Calculated properties

| crystal | symmetry | case | method | remark | result | expt. |
|---|---|---|---|---|---|---|
| intermetallic Zr6RhAl2 | P-62m, #189 | - | vdW-DF3-opt2 | - | D(E) averaged from about 0.4 eV below to about 0.4 eV above E_F 1.045 states/eV per atom | - |
| hafnium titanium nitride (Hf2Ti2N3) | P-1, #2 | - | r2SCAN+SOC | - | D(E) averaged from about 0.4 eV below to about 0.4 eV above E_F 0.415 states/eV per atom | - |
| Hf3Mn2Ir | P4/mmm | Co substituting for Mn, 1 in 8 | PBEsol | - | D(E) averaged from about 0.4 eV below to about 0.4 eV above E_F 0.756 states/eV per atom; total spin magnetic moment of the cell 0.000 Bohr magnetons; largest atomic spin magnetic moment 0.000 Bohr magnetons | - |
| calcium rhodium gallium silicide (CaRh2GaSi) | I4mm, #107 | - | PBEsol | - | C33 166.3 GPa; C44 54.85 GPa; polycrystalline Poisson's ratio ν (Hill average) 0.288; aggregate compressional wave velocity V_P 5.373 km s⁻¹; aggregate shear-wave velocity V_S 2.934 km s⁻¹; Debye characteristic temperature from elastic data 378.4 K | - |
| CrCo8 | I4/mmm | Fe substituting for Co (next to 11 Co and 1 Cr), 1 in 24 | r2SCAN | - | unit cell dimension a 7.518 Å; lattice parameter c 3.527 Å; ⟨d⟩ from the doped site to its 12 NNs 2.504 Å; volumetric strain based on volume per atom 0.352 % | - |
| lithium hexafluorogermanate (Li2GeF6) | P42/mnm, #136 | - | HSE06 | - | mean atomic volume 10 Å³/atom | Li2GeF6 (P321): volume 10.48 Å³/atom (diffraction) |
| TiW2 | I4/mmm | neutral O interstitial, 27-atom cell, W-rich | r2SCAN | - | formation energy E_f -2.2 eV | - |
| HfCoSi | P4/nmm | Ni substituting for Co, 1 in 8 | PBEsol | - | ΔE_sub 0.0 eV | - |
| As4Ga3In5Sb4 | P1, #1 | neutral antisite As on the Ga sublattice (AsGa) (site 2 of 3), 32-atom cell, from the pure elements | HSE06 | doubtful: it includes the strain energy of another functional's geometry | formation energy E_f 1.6 eV | - |
| palladium selenide (Pd5Se) | C2/m, #12 | (010)-oriented surface, 8.7 Å film | LDA | - | D(E) averaged from about 0.2 eV below to about 0.2 eV above E_F 0.967 states/eV per atom | - |
| intermetallic V5Ru2 | C2/m, #12 | (001)-oriented surface, 13.1 Å film | PET-OMAD-S (machine-learned potential) | - | surface energy γ 3.0 J/m^2 | - |
| Li2MgS3SeZr | Pm, #6 | - | PBEsol | - | ΔE_f -1.5 eV per atom | - |
| intermetallic Mg3Ag4Al | R-3m, #166 | neutral Ag vacancy (VAg) (14-fold site), 32-atom cell | r2SCAN+D3(BJ)-ATM | - | D(E) averaged from about 0.4 eV below to about 0.4 eV above E_F 0.270 states/eV per atom | - |
| tungsten nickel silicide (WNiSi) | Pnma, #62 | (001)-oriented surface, 6.9 Å film | PBEsol | - | surface energy γ 2.9 J/m^2 | - |
| Cd5STe4 | Cm, #8 | (010)-oriented surface, 9.0 Å film | HSE06 | - | average nearest-neighbor distance 2.677 Å; slab thickness between the outermost nuclei 7.431 Å; minimum nearest-neighbour distance 2.483 Å | - |
| yttrium manganese chromium silicide (YMnCrSi2) | I-4m2, #119 | neutral antisite Y on the Cr sublattice (YCr), 25-atom cell | HISS | - | D(E) averaged from about 0.4 eV below to about 0.4 eV above E_F 0.262 states/eV per atom; spin polarization near E_F 12.69 %; total spin magnetic moment of the cell 5.414 Bohr magnetons; largest atomic spin magnetic moment 4.057 Bohr magnetons | - |
| magnesium zirconium oxide (Mg2Zr3O8) | C2/m, #12 | substitutional vanadium on the Zr site (site 2 of 2), 1 in 6 | HSE06 | - | theoretical energy separation between the highest filled and lowest empty states 2.943 eV; total spin magnetic moment of the cell 1 Bohr magnetons; largest atomic spin magnetic moment 0.963 Bohr magnetons | - |
| barium indium phosphide (BaInP) | Pnma, #62 | (100)-oriented surface, 3.8 Å film | SG4 | - | CBM depth below vacuum 2.6 eV | - |
| intermetallic LaAu9Zn3 | P-1, #2 | neutral Zn vacancy (VZn) (6-fold site), 26-atom cell | HSE06 | - | D(E) averaged from about 0.4 eV below to about 0.4 eV above E_F 0.280 states/eV per atom | - |
| At2Cl2Cs2Pb | I4/mmm, #139 | neutral Cs vacancy (VCs), 35-atom cell | r2SCAN+rVV10 | doubtful | total spin magnetic moment of the cell 0.500 Bohr magnetons; largest atomic spin magnetic moment 0.084 Bohr magnetons | - |
| indium antimonide (InSb) | P3m1, #156 | substitutional Ir on the In site (IrIn), 1 in 18 | HSE06 | doubtful: it includes the strain energy of another functional's geometry | ΔE_sub 2.1 eV | - |
| Ni8SiGe7 | R3 | - | PBEsol | - | ΔE_f -0.3 eV per atom | - |
| Y6In2C | Fm-3m | P substituting for C, 1 in 4 | MS1 | doubtful: it includes the strain energy of another functional's geometry | ΔE_sub -0.7 eV | - |
| AuGeP2 | I-42d, #122 | - | PET-OMat-S (machine-learned potential) | - | modulus of rigidity (Hill average) 24.68 GPa; E_Hill 67.01 GPa; C11 97.55 GPa; C12 75.14 GPa; C13 66.39 GPa; C33 95.30 GPa | - |